1. RuO2 (P42/mnm), (001) surface, 6.2 Å film: DFT-PBEsol electron work function 4.50 eV [experiment: RuO2 (P42/mnm): work function = 5.1 eV]
2. (100) MnTiSi2 surface (Pmn21), d_slab = 3.8 Å: DFT-PBEsol electron work function 4.53 eV
3. TaAl (P-6m2), (11-20) surface, 5.9 Å film: DFT-r2SCAN electron work function 3.82 eV
4. (10-10) MoNiP2 surface (P63/mmc), d_slab = 14.5 Å: optB88-vdW electron work function 4.94 eV
5. B2CTe, sheet: DFT-HSE06 (remark: doubtful: this k-mesh is coarse for a metal) electron work function 2.72 eV
6. SnHf, (11-20) surface slab, ≈8 Å thick, Hf → Rh substitution at the outermost Hf sites: DFT-PBE electron work function 4.22 eV
7. ScBiSTe2 (R3m), atomically thin sheet, 2 layers thick: DFT-PBEsol (remark: doubtful) electron work function 5.79 eV
8. (11-20) hafnium mononitride surface (P63mc), d_slab = 8.6 Å: DFT-PBE electron work function 3.59 eV [experiment: HfN (Fm-3m): work function = 3.7 eV]
9. (110) TiHfSi2 surface (P21/m), d_slab = 15.1 Å: DFT-PBEsol electron work function 3.44 eV
10. (001) Cu2Co surface (I4/mmm), d_slab = 11.2 Å: DFT-PBE electron work function 4.55 eV
11. (110) body-centered cubic tantalum metal surface, d_slab = 7.0 Å: DFT-PBE electron work function 4.76 eV [experiment: work function = 4.8 eV (bcc, (110) face)]
12. (110) CuAgCo surface (I4mm), d_slab = 3.7 Å: PW91 electron work function 4.49 eV
13. (111) L12-ordered Au3Cu surface, d_slab = 4.6 Å: DFT-PBEsol electron work function 5.44 eV
14. TiH2, (111) film, about 10 Å thick, with Br for the outermost H: DFT-PBE electron work function 3.35 eV
15. (110) rock-salt lead(II) selenide surface, d_slab = 14.9 Å: DFT (LDA) (remark: doubtful) electron work function 4.64 eV
16. (11-20) CaSiGe surface (R3m), d_slab = 5.8 Å: DFT-r2SCAN electron work function 3.63 eV
17. Sn3H, atomically thin sheet, F substituted for the outermost H atoms: DFT-PBE electron work function 6.94 eV
18. (110) In3AsP2 surface (P4mm), d_slab = 11.3 Å: DFT-PBEsol electron work function 4.28 eV
19. tin(IV) selenide, Bi_Sn defect in a sheet, doped with 8.33% bismuth: DFT-r2SCAN electron work function 6.20 eV
20. (001) indium metal surface (I4/mmm), d_slab = 6.9 Å: DFT-PBE electron work function 4.02 eV [experiment: In (tetragonal, I4/mmm): work function = 4.12 eV]
21. (001) Cu2Ni surface (I4/mmm), d_slab = 10.6 Å: PW91 electron work function 4.48 eV
22. (100) VWO4 surface (Cmmm), d_slab = 6.6 Å: DFT-PBE electron work function 4.61 eV
23. tetragonal Fe2B (I4/mcm), (101) surface, 4.8 Å film: DFT-PBEsol electron work function 4.44 eV [experiment: Fe2B (I4/mcm): work function = 3.3 eV]
24. (0001) alpha-scandium surface, d_slab = 20.6 Å: DFT-PBE electron work function 3.46 eV [experiment: Sc (P63/mmc): work function = 3.5 eV]